DFT results

With GGA-PBEsol, we obtain for Al₃Fe₂Ir [#123] a density of states within about 0.4 eV of the Fermi level of 0.758 states/eV per atom, a spin polarisation near the Fermi level of -47.26 % and a largest spin moment on one atom of 0.591 μB.
With PET-OMat-S+D3(BJ) (machine-learned potential), we obtain for rhombohedral molybdenum(IV) sulfide (+3.6% shear strain between [1-100] and [0001]) (remark: without LO-TO splitting) a highest zone-center phonon frequency of 452 cm-1. As measured, unstrained MoS2 (P63/mmc) has a highest zone-centre phonon of 470 cm⁻¹ (300 K, infrared reflectivity).
Calculations on Cd₅Mg₂Te₇ [#44] with GGA-PBEsol (remark: doubtful) yield a mean electronic relative permittivity of 7.688 and a long-wavelength refractive index (mean over directions) of 2.773.
With RS-DDH, we obtain for ordered Ba₀.₈Ca₀.₂Te [#139] (on the lattice of Sr4CaTe5) a calculated smallest direct gap of 2.149 eV.